Computed values

Q: What does DFT-PBE give for ScHf5 (P-62m, #189) (at 1 gigapascals)?
A: The volume is 22.4 Å³/atom.

Task: estimate the DFT-PBE result for Sr3Hf3Al2C2 (P-4m2).
Answer: volume 22.8 Å³/atom

Task: estimate the PET-OMat-S (machine-learned potential) result for CuCdSe2 (R3m, #160).
Answer: lowest optical phonon at the zone centre (negative if imaginary) 41.06 cm⁻¹

Q: What does DFT-PBEsol give for Co2Ag2In3Al3 (Pm, #6) (biaxially strained by -4.5% in the (001) plane) (remark: doubtful)?
A: The energy relative to the unstrained cell is 31.96 meV/atom.

Q: What does DFT (LDA) give for TlAsF6 (R-3, #148)?
A: The volume is 13.4 Å³/atom.

Task: estimate the DFT-r2SCAN result for TaWSSe3 (P3m1) (-3% uniaxial strain along [11-20]).
Answer: density of states within about 0.2 eV of the Fermi level 0.422 states/eV per atom

Q: What does MACE-MPA-0 (machine-learned potential) give for AgInW2O8 (P2/c, #13) (biaxially strained by -0.8% in the (001) plane)?
A: The volume is 13.2 Å³/atom.
Experimentally, unstrained AgInW2O8 (P2/c) has a volume of 12.95 Å³/atom (diffraction).

Q: What does DFT-PBEsol give for aragonite CaCO3?
A: The static dielectric constant is 10.2.
Measurements on it find a static permittivity of 8.18 (powder, coaxial line at 900 MHz).

Q: What does PBE+U give for ZnFeF5 (P-1, #2)?
A: The volume is 13.8 Å³/atom.

Q: What does DFT-PBEsol give for InGa2Sb3 (I-4m2, #119) (biaxially strained by +2.4% in the (100) plane)?
A: The energy relative to the unstrained cell is 10.02 meV/atom and the mean in-plane stress, positive in tension is 2.230 GPa.

Q: What does PET-MAD-S 1.6 (machine-learned potential) give for Cd5SSe4 (Immm)?
A: The bulk modulus is 67 GPa.

Q: What does DFT-PBEsol give for 4H-ZnS (P63mc, #186)?
A: The volume is 19.2 Å³/atom.
When it is measured, the volume is 19.81 Å³/atom (4-layer polytype, diffraction).

Q: What does Tersoff (force field) give for Ge3Si (Cm) (-3% biaxial strain in the (001) plane)?
A: The volume is 21.0 Å³/atom.

Q: What does RPBE give for Cr3SnO8 (C2/m, #12)?
A: The net magnetic moment is 0.50 μB/atom.

Task: estimate the SevenNet-l3i5 (machine-learned potential) result for Ti2TaVC4 (C2/m, #12) (remark: without LO-TO splitting).
Answer: highest zone-center phonon frequency 733 cm-1

Task: estimate the DFT-PBEsol result for VW2Ge3Si3 (Cm, #8) (biaxially strained by -1.5% in the (001) plane).
Answer: longest distance from Ge to its first shell of neighbours 2.719 Å and strain normal to the (001) plane 0.576 %

Task: estimate the WC result for BaSnO2S (P4/mmm, #123).
Answer: calculated band gap 0.00 eV

Q: What does DFT-PBEsol give for argutite (GeO2) (+1% (001) biaxial strain, out-of-plane dimension fixed)?
A: The static dielectric constant is 15.0.
When unstrained GeO2 (P42/mnm) is measured, the static permittivity is 14.5 (single crystal, in the basal plane, infrared reflectance).

Q: What does PET-OMat-S (machine-learned potential) give for In3Al3P2As4 (Cm, #8) (biaxially strained by +1.6% in the (010) plane)?
A: The volume is 25.9 Å³/atom.

Task: estimate the r2SCAN+D3(BJ)-ATM result for CdCl2 (R-3m, #166).
Answer: static dielectric constant 6.4

Task: estimate the WC result for RuWCN (P63mc, #186).
Answer: density of states within about 0.2 eV of the Fermi level 0.626 states/eV per atom

Task: estimate the PBE+U result for Mg4V2O7 (Cmce, #64).
Answer: lattice constant a 11.70 Å, lattice constant b 5.744 Å and lattice constant c 8.285 Å

Q: What does HSE06@PBE give for zinc-blende CdSe?
A: The calculated band gap is 1.26 eV.
Measurements on CdSe (F-43m) find a band gap of 1.7 eV (zincblende, 300 K).

Q: What does DFT (LDA) give for Ti2N (I41/amd, #141) (using the Mo2N cell parameters)?
A: The mean distance to the nearest neighbour is 1.939 Å and the mean distance from the Ti site to its 3 nearest neighbours is 2.045 Å.